formula & space group & case & theory & remark & result & measured \\
\hline
Mn8Fe5Ni3 & P4/mmm & - & GGA-PBE & - & total magnetic moment per atom 1.9 μB per atom & - \\
iron palladium & Pm-3m & under 3 GPa pressure & GGA-PBEsol & not the ground state & cell volume per atom 13 Å^3/atom & - \\
NiBr2 & R-3m & +0.8% biaxial strain in the (0001) plane & r²SCAN+rVV10 & - & largest single-site spin moment (m_max) 1.509 μB; energy relative to the unstrained structure 0.956 meV per atom; average in-plane normal stress (+ tensile, − compressive) 0.873 GPa & unstrained NiBr2 (R-3m): ordered moment 2 μB (for Ni) \\
LiCuH2 & P4/mmm & - & LAK & - & electronic density of states near the Fermi level (within about 0.2 eV) 0.122 states/eV per atom & - \\
face-centered cubic gold & - & - & RPBE & - & bulk modulus K 121 GPa & bulk modulus 173 GPa (fcc) \\
InGa3P4 & R3m & +3% biaxial strain in the (0001) plane & MS2 & - & me* 0.17 m0 & - \\
HfTiSn2S8 & C2/m & - & HSE06 hybrid DFT & - & calculated lowest direct band-gap energy E_dir 0.953 eV & - \\
ordered Hg0.5Cd0.5S0.5Te0.5 & R3m & - & r2SCAN meta-GGA & - & enthalpy of formation -0.4 eV atom⁻¹ & - \\
GeSi3 & Cm & +2% uniaxial strain along [001] & RPBE & - & me* 0.26 m0 & - \\
zinc-blende ZnS & F-43m & - & GW (G₀W₀@PBE) & - & calculated lowest direct band-gap energy E_dir 3.376 eV & band gap 3.68 eV (zincblende, 300 K) \\
As & Pm-3m & - & DFT-LDA & - & electronic density of states near the Fermi level (within about 0.2 eV) 0.411 states/eV per atom; Hill shear modulus 43.46 GPa; E_Hill 112.3 GPa; elastic tensor component C11 202.9 GPa; elastic tensor component C12 33.68 GPa; elastic tensor component C44 26.86 GPa & As (R-3m): Young's modulus 39.8 GPa \\
ordered W0.25Mo0.75S2 & Pmm2 & - & GFN1-xTB (tight binding) & doubtful: it relaxed to a cell whose proportions differ from the given one's by over 8%; without LO-TO splitting & highest-frequency Γ mode without LO–TO splitting 429 cm⁻¹ & - \\
Ga2AlAs3 & P3m1 & (0001) in-plane biaxial strain of -1.2% & GFN1-xTB (tight binding) & - & cell volume per atom 23 Å^3/atom & - \\
YMn8Ni4 & I4/mmm & - & GGA-PBE & - & total magnetic moment per atom 0.0 μB per atom & - \\
Sr4AlSbO8 & C2/m & - & GGA-PBE & - & enthalpy of formation -2.6 eV atom⁻¹ & - \\
Nb4AlC3 MAX phase & - & (11-20) in-plane biaxial strain of -1.5% & r2SCAN meta-GGA & - & electronic density of states near the Fermi level (within about 0.4 eV) 0.286 states/eV per atom; energy relative to the unstrained structure 8.747 meV per atom; average in-plane normal stress (+ tensile, − compressive) -7.169 GPa & - \\
VMn2AlO6 & R3 & - & GGA-PBE & not the ground state & mass per unit volume 4.729 g/cm³; mean nearest-neighbour distance 1.919 Å; unit cell dimension a 5.036 Å; lattice parameter c 13.61 Å; mean bond length between the Mn site and its 6 nearest neighbours 2.067 Å & - \\
palladium & Fm-3m & - & WC & - & electronic density of states near the Fermi level (within about 0.2 eV) 2.160 states/eV per atom; ⟨vF⟩ 2.917 10⁵ m/s; Hill shear modulus 55.10 GPa; E_Hill 151.6 GPa; elastic tensor component C11 243.6 GPa; elastic tensor component C12 183.8 GPa & shear modulus 43.6 GPa (fcc), Young's modulus 115 GPa (fcc, 293 K, static), C11 227.1 GPa (cubic, single crystal), C12 177.1 GPa (single crystal, 293 K, ultrasonic) \\
Ba3ZrSn2O9 & P4/mmm & - & GGA-PBEsol & - & calculated band-gap energy 1.6 eV & - \\
Mg7Ti & P-6m2 & (0001) in-plane biaxial strain of +0.75% & SevenNet-l3i5 (machine-learned potential) & - & cell volume per atom 22 Å^3/atom & - \\
MoPdGe & P-62m & - & GGA-PBE & - & electronic density of states near the Fermi level (within about 0.2 eV) 0.872 states/eV per atom & - \\
ordered Hf0.25Ti0.75O2 & Immm & (001) in-plane biaxial strain of +2.4% & GFN1-xTB (tight binding) & - & calculated lowest direct band-gap energy E_dir 1.466 eV & - \\
ordered W0.5Mo0.5O3 & C2/m & - & GGA-PBE & - & mass per unit volume 5.646 g/cm³; mean nearest-neighbour distance 1.910 Å; unit cell dimension a 9.308 Å; cell parameter along the b axis 5.413 Å; lattice parameter c 5.373 Å; angle between the a and c axes of the conventional cell 125.3 deg & - \\
ordered ThPSe0.5S0.5 & P21/m & under 4 GPa pressure & DFT-LDA & - & electronic density of states near the Fermi level (within about 0.4 eV) 0.281 states/eV per atom & - \\
SnPbGe2 & Pmm2 & +1.6% uniaxial strain along [001] & GGA-PBE & - & cell volume per atom 32 Å^3/atom & - \\
ScRh6C2S2 & Pm & (100) in-plane biaxial strain of +3% & TPSS & - & electronic density of states near the Fermi level (within about 0.4 eV) 0.523 states/eV per atom & - \\
ordered CuS0.5Se0.5 & P3m1 & (0001) in-plane biaxial strain of +1% & GGA-PBE & - & electronic density of states near the Fermi level (within about 0.4 eV) 0.334 states/eV per atom & - \\
TiTaAl2 & I4/mmm & - & GGA-PBE & - & unit cell dimension a 3.998 Å; lattice parameter c 8.213 Å; mass per unit volume 7.155 g/cm³; mean nearest-neighbour distance 2.827 Å & - \\
RuCo3Si8 & R-3m & +2.4% strain applied along the [1-100] axis & GGA-PBE & - & unit cell dimension a 3.844 Å; lattice parameter c 38.64 Å; mass per unit volume 5.161 g/cm³; mean nearest-neighbour distance 2.314 Å; minimum distance from Co to its nearest neighbors 2.263 Å; distance from Co to its farthest first-shell neighbor 2.358 Å & - \\
ordered Zr0.25Ti0.75Si0.5Ge0.5 & Pmm2 & - & DFT-LDA & - & electronic density of states near the Fermi level (within about 0.2 eV) 0.506 states/eV per atom & - \\
Na2Zn2O3 & P21/c & - & GGA-PBEsol & - & me* 0.23 m0 & - \\
HfVS4 & - & sheet, uniaxial strain εyy = -1.6%, y in-plane and ⊥ shortest lattice vector & GGA-PBE & - & electronic density of states near the Fermi level (within about 0.2 eV) 0.498 states/eV per atom; spin polarization near EF 93.76 %; largest single-site spin moment (m_max) 1.031 μB; energy relative to the unstrained structure 2.169 meV per atom; uniaxial stress (tension positive) -1.161 N/m & - \\